How well do first-principles methods describe Ho4FeGa12 (Im-3m)?

Volume
- experiment: 18.11 Å³/atom (298 K, diffraction)
- calculated, r²SCAN: 18.07 Å³/atom